SrAg2GeS4 in I222, Cu substituting for Ag, 1 in 8
functional: HSE06
calculated widest gap in the density of states around EF: 1.486 eV
calculated ε(lowest unoccupied) − ε(highest occupied): 1.486 eV
experiment: undoped SrAg2GeS4 (tetragonal): band gap 1.73 eV

KO₆ScTi₂ in C2/c, no. 15
functional: PBEsol
bulk modulus: 63 GPa

Al₄As₂GaInSb₄ in Cm, no. 8
functional: GAM
formation energy from the elements: 0.19 eV atom⁻¹

VW4Si3 in I4/mcm
functional: PET-OMat-S (machine-learned potential)
atomic volume: 14.2 Å^3/atom

Mo2S3Te in P-3m1, neutral Te-on-S antisite (site 2 of 3), 36-atom cell, from the pure elements
functional: r2SCAN+D3(BJ)
ΔEf: 1.12 eV

Br₃CsIn(010) in P1̄, no. 2, 22.5 Å film
functional: HSE06
specific surface energy: 0.09 J/m^2

In₄MgPt in I4/mcm, no. 140
functional: MACE-MPA-0 (machine-learned potential)
bulk modulus: 59 GPa

C₂Hf₃(112̄0) in R3̄m, no. 166, 4.9 Å film
functional: HSE06
workfunction: 3.29 eV

InY₂Zn(110) in Fm3̄m, no. 225, 12.8 Å film
functional: TM
workfunction: 3.74 eV

As₂La₂SSc₄ in Cm, no. 8
functional: SevenNet-l3i5 (machine-learned potential)
bulk modulus: 62 GPa

As₂BaIr(001) in Cmcm, no. 63, 11.3 Å film
functional: HSE06
electronic density of states near the Fermi level (within about 0.2 eV): 0.367 states/eV per atom

Al₆Fe in Cmcm, no. 63, Si substitutional on Al (site 1 of 3), 1 in 24
functional: HSE06
substitution energy: 0.42 eV

zircon (ZrSiO₄), B substitutional on Si, 1 in 8
functional: r2SCAN+D3(BJ)-ATM
net μ_spin per cell: 1 Bohr magnetons
maximum spin magnetic moment on a single atom: 0.181 Bohr magnetons

BeHSbSr(112̄0) in P3m1, no. 156, 8.4 Å film
functional: PBEsol
conduction band minimum below the vacuum level: 3.29 eV

NaCl-type tin(II) selenide, Tl substitutional on Sn, 1 in 16
functional: HSE06
remark: doubtful: it includes the strain energy of another functional's geometry
substitution energy: 0.05 eV

In₂S₅ in C2/m, no. 12
functional: PET-MAD-S 1.6+D3(BJ) (machine-learned potential)
shear modulus (VRH average): 12.32 GPa
isotropic Young's modulus in the Voigt–Reuss–Hill (VRH) scheme: 31.35 GPa
highest zone-center phonon frequency of the computed cell: 385.4 cm^-1
Voigt-Reuss-Hill Poisson ratio ν_VRH: 0.273

PdZn₅ in Cmmm, no. 65
functional: r2SCAN
length of lattice vector a: 3.834 Å
lattice parameter b: 11.60 Å
c: 3.745 Å
mass density: 8.637 g/cc
average nearest-neighbor distance: 2.680 Å
closest atom–atom distance: 2.680 Å

Co₂Ga₃Ti₃(101̄0) in P6̄2m, no. 189, 11.4 Å film
functional: HSE06
calculated band-gap energy: 0.00 eV

C₆Ta₃TiV₂ in P3m1, no. 156, B substitutional on C (site 2 of 6), 1 in 24
functional: HISS
remark: doubtful: the cells may differ in a second way, such as a distortion that only some of them made, so their differences needn't come from the stated change
electronic density of states near the Fermi level (within about 0.4 eV): 0.255 states/eV per atom

Sr4Zn in I4/mmm, neutral Zn interstitial, 25-atom cell, Zn-rich
functional: MACE-MPA-0 (machine-learned potential)
ΔEf: 0.10 eV

Ga₂In₂S₅Se in C2, no. 5
functional: PET-OMat-S (machine-learned potential)
shear modulus (VRH average): 19.28 GPa
isotropic Young's modulus in the Voigt–Reuss–Hill (VRH) scheme: 53.04 GPa
Voigt-Reuss-Hill Poisson ratio ν_VRH: 0.375
polycrystalline longitudinal elastic wave velocity vl: 4.529 km s⁻¹
polycrystalline shear wave velocity: 2.024 km s⁻¹
Debye temperature from elastic constants: 244.6 K

Ga₈N in I4/mmm, no. 139
functional: PBEsol
mass density: 6.400 g/cc
average nearest-neighbor distance: 2.311 Å
length of lattice vector a: 6.559 Å
c: 6.898 Å
average distance between each Ga atom and its closest neighbour: 2.344 Å

Sr2AlNbO6 in Fm-3m, Mo substituting for Al, 1 in 4
functional: r2SCAN
substitution energy: 4.26 eV

AlB₂GaP₄ in Cm, no. 8, neutral antisite P on the Ga sublattice, 32-atom cell
functional: HSE06
calculated widest gap in the density of states around EF: 0.813 eV
calculated ε(lowest unoccupied) − ε(highest occupied): 0.813 eV

Li₂S₃Te(001) in P2₁/c, no. 14, 11.5 Å film
functional: LDA
conduction band minimum below the vacuum level: 4.63 eV

Al₄As₃B₂N₂P in P1, no. 1
functional: HSE06
mass density: 3.870 g/cc
average nearest-neighbor distance: 1.869 Å
length of lattice vector a: 5.949 Å
lattice parameter b: 6.042 Å
c: 6.043 Å
average distance between each P atom and its closest neighbour: 2.050 Å

Al₈AsGa₂P₄Sb₅ in C2, no. 5
functional: PBEsol
atomic volume: 24.8 Å^3/atom

As₄Ba₃Mg₂(010) in C2/m, no. 12, 4.5 Å film
functional: PBEsol
VBM depth below vacuum: 2.77 eV

MgTiZn₂ in P4/mmm, no. 123, In substitutional on Zn, 1 in 16
functional: HSE06
substitution energy: 0.17 eV

orthorhombic yttrium nickelate(100), 8.2 Å film
functional: r2SCAN+rVV10
workfunction: 5.75 eV

Li2SnS3 in C2/c, neutral Sn vacancy (site 2 of 2), 24-atom cell
functional: HSE06
calculated widest gap in the density of states around EF: 1.079 eV
calculated ε(lowest unoccupied) − ε(highest occupied): 0.000 eV
net μ_spin per cell: 4 Bohr magnetons
maximum spin magnetic moment on a single atom: 0.443 Bohr magnetons
experiment: undoped Li2SnS3 (C2/c): band gap 2.38 eV

Mo₃Nb₂ in R3̄m, no. 166
functional: PBEsol
atomic volume: 16.1 Å^3/atom